Computed values

hexagonal MgB2; PBEsol; volume: 9.5 Å³/atom; vs experiment: volume = 9.68 Å³/atom (diffraction)
TiTa5Ru6 (P2/m, No. 10), -3% equibiaxial strain in (010), other strain components zero; AM05; density of states within about 0.4 eV of the Fermi level: 0.579 states/eV per atom
Hf5Nb3C8 (P4/mmm, No. 123); PBEsol; density of states within about 0.4 eV of the Fermi level: 0.247 states/eV per atom
Hf2S (P63/mmc, No. 194), +1.5% biaxial strain parallel to (11-20); LDA; density of states within about 0.2 eV of the Fermi level: 0.435 states/eV per atom; energy relative to the unstrained cell: 7.115 meV/atom; mean in-plane stress, positive in tension: 4.210 GPa
Pr3InN (Pm-3m, No. 221), -1.6% biaxial strain parallel to (001); PBEsol; volume: 22.4 Å³/atom; vs experiment: unstrained Pr3InN (Pm-3m): volume = 25.14 Å³/atom (diffraction)
ZrSe2, two-dimensional crystal; PBE+rVV10L; ionization energy: 5.63 eV
WC-type TaN; PET-MAD-S 1.6 (machine-learned potential); volume: 10.7 Å³/atom; vs experiment: volume = 10.78 Å³/atom (diffraction)
Pt3GeSi (Cmcm, No. 63); r²SCAN; longest distance from Ge to its first shell of neighbours: 2.572 Å